First-principles data

With GGA-PBE, we obtain for the Y-Ni-Ga compound Y₃Ni₆Ga₂ (#229) a total magnetic moment per atom of 0.00 μB/atom.
With PBE+U, we obtain for rubidium cobalt nickel fluoride (Rb₃Co₂NiF₉) (#166) a total magnetic moment per atom of 0.53 μB/atom.
Calculations on CrAlO2Cl2 (Pmm2) (+1.5% uniaxial strain along [010]) with rev-vdW-DF2 yield a total magnetic moment per atom of 0.50 μB/atom.
With GGA-PBE, we obtain for the Lu-Mn-Pb compound LuMnPb₄ (#10) a total magnetic moment per atom of 0.00 μB/atom.
Calculations on FeCoC₂O₆ (#148) with GGA-PBE yield a total magnetic moment per atom of 0.70 μB/atom.
Calculations on Cs4MnAs2Cl12 (R-3m) (+1.5% uniaxial strain along [1-100], other dimensions held) with GGA-PBEsol yield a total magnetic moment per atom of 0.26 μB/atom.
Calculations on the Fe-Pd-Pt-Ni compound FePd₂PtNi₄ (#99) with r2SCAN meta-GGA yield a total magnetic moment per atom of 0.89 μB/atom.
With GGA-PBEsol, we obtain for sodium vanadium sulfide (NaVS₂) (#166) (on the lattice of NaVSe2) a total magnetic moment per atom of 0.50 μB/atom.
Calculations on VHI (#194) (at 4 GPa) with r2SCAN meta-GGA yield a total magnetic moment per atom of 1.00 μB/atom.
With GGA-PBEsol, we obtain for TiCrC (R3m) (on the lattice of TiTaC) a total magnetic moment per atom of 0.37 μB/atom.
With GGA-PBE, we obtain for NiAs-type CrSb (#194) (at 10 GPa) a total magnetic moment per atom of 1.14 μB/atom.
When unstrained Ni (Fm-3m) is measured, the saturation moment per atom is 0.62 μB (0 K). Calculations on hcp Ni (P63/mmc) (+3% biaxial strain in the (0001) plane, other dimensions held) with GGA-PBE yield a total magnetic moment per atom of 0.66 μB/atom.
Calculations on LiFeS₂O₈ (#12) (at 2 GPa) with PBEsol0 yield a total magnetic moment per atom of 0.42 μB/atom.
Calculations on La₂NiSiO₆ (#2) with HSEsol yield a total magnetic moment per atom of 0.20 μB/atom.
Calculations on the Co-Ni-Cu compound CoNiCu₂ (#99) with RPBE yield a total magnetic moment per atom of 0.54 μB/atom.
With GGA-PBEsol, we obtain for Sr₂FeO₃Cl (#129) (+1.5% uniaxial strain along [110]) a total magnetic moment per atom of 0.62 μB/atom.
Calculations on manganese oxide (MnO) (#166) (-1% biaxial strain in the (0001) plane) with WC yield a total magnetic moment per atom of 0.00 μB/atom.
With DFT-LDA, we obtain for copper chloride (CuCl₂) (#58) (-3% biaxial strain in the (010) plane, other dimensions held) a total magnetic moment per atom of 0.00 μB/atom.
Calculations on the Al-Co-Pt-Ni compound AlCoPtNi (#47) (+1% uniaxial strain along [001]) with GGA-PBEsol yield a total magnetic moment per atom of 0.44 μB/atom.
With GGA-PBE, we obtain for chromium silicide (CrSi) (#194) (spins ferromagnetic) a total magnetic moment per atom of 0.92 μB/atom.
With RPBE, we obtain for copper chromium oxide (CuCrO₂) (#12) a total magnetic moment per atom of 0.00 μB/atom.
With GGA-PBE, we obtain for the Ir-Co compound IrCo₂ (#156) (at 3 GPa) a total magnetic moment per atom of 0.00 μB/atom.
Experiment gives Cu2MnSnS4 (I-42m) a saturation moment per atom of 0.5875 μB (in a saturating field, 1.4 K, vibrating-sample magnetometry). Calculations on stannite Cu₂MnSnS₄ (#121) with GGA-PBEsol yield a total magnetic moment per atom of 0.61 μB/atom.
Calculations on iron gallium telluride (FeGa₂Te₄) (#111) with PW91 yield a total magnetic moment per atom of 0.00 μB/atom.